Calculated properties

GdNiSb2 [P4/nmm] by PET-OMat-S (machine-learned potential) (remark: without LO-TO splitting) → highest phonon wavenumber at q = 0 (without LO–TO splitting) 194 cm^-1
Sb2Te3, sheet by HSE06@PBE → theoretical minimum direct band gap 1.139 eV
Ta4Os2NiPdSn4 [I-4], +1.5% biaxial strain in the (001) plane by r²SCAN → E(ε) − E(0) 7.434 meV atom⁻¹, average in-plane normal stress (+ tensile, − compressive) 4.017 GPa
ordered Cd0.75Mg0.25S0.5Te0.5 [Pmm2], +1.6% equibiaxial strain in (100) by MS2 (remark: doubtful) → hole effective mass m_h* harmonically averaged over directions 0.343 m_e
ScInPbI6 [P312] by LDA → theoretical electronic band gap 1.8 eV
Ba2Lu2O5 [Ima2], +1.5% biaxial strain in the (100) plane, other dimensions held by r²SCAN → electron effective mass m* 0.51 m_e
Ta5VPd2 [P-4m2] by MACE-MPA-0 (machine-learned potential) → E_f -0.1 eV per atom
N [Immm], under 3 GPa by LAK (remark: doubtful) → hole effective mass m_h* harmonically averaged over directions 3.192 m_e
Sc4RhCo2Hg [R-3m], +1.2% biaxial strain in the (0001) plane by HSE → theoretical electronic band gap 0.0 eV
W2Co2Ni3 [Cmmm] by HSE → theoretical electronic band gap 0.0 eV
LaNiO6I [P312] by BLYP → net magnetic moment μ 0.2 μB per atom
IrAu3 [Pm-3m] by PET-OMat-S (machine-learned potential) → G_VRH 30.38 GPa, VRH-averaged elastic modulus E 86.24 GPa, C11 195.1 GPa, C12 169.0 GPa, C44 52.93 GPa, ν (Hill average) 0.419
Cu2HgGeS3Se [Cm] by PBE0-1/3 → theoretical minimum direct band gap 2.383 eV
Fe2Ni [Immm], +1% equibiaxial strain in (010) by GGA-PBEsol → longest center-to-vertex distance in the Ni coordination polyhedron 2.638 angstrom, strain along the (010) plane normal -1.522 %
ScBiO2 [R-3m] by MACE-MPA-0 (machine-learned potential) → C44 21.49 GPa, ν (Hill average) 0.332, aggregate compressional wave velocity V_P 5.126 km s⁻¹, v_t (polycrystal) 2.573 km s⁻¹, θ_D^el 340.3 K
NaGaSe2 [Ibam], on the lattice of AgGaSe2 by HSE06+D3 → theoretical electronic band gap 2.9 eV
Nb2IrAl5 [C2/m] by HSE → incompressibility 156 GPa
CrGeO4 [P-421m] by r²SCAN → E_f -2.0 eV per atom
Mg2CuScS4 [I-42m] by GGA-PBEsol → softest optical mode frequency at q = 0 (negative if unstable) 84.52 cm^-1
Ga4SiC4 [P63mc], +1.5% biaxial strain in the (0001) plane by r²SCAN (remark: doubtful: two programs disagree under PBEsol) → E(ε) − E(0) 7.397 meV atom⁻¹
Ce2GeCl2 [P-3m1] by HSE06+D3(BJ) → highest spin moment of any atom 0.979 μB
MnCoSi [P-62m] by GGA-PBEsol → net magnetic moment μ 1.1 μB per atom
MnFe2MgN [P4/mmm], +2% equibiaxial strain in (001) by WC → electronic density of states near the Fermi level (within about 0.2 eV) 0.801 states/eV per atom, spin polarization P close to the Fermi level -39.31 %, highest spin moment of any atom 1.590 μB
C16H4Cl4N4 [P-1], under 1.5 GPa by r2SCAN+D3(BJ) → volume per atom 11 Å³/atom; vs measured: C16H4Cl4N4 (P-1) at ambient pressure: volume 12.89 Å³/atom (296 K, diffraction)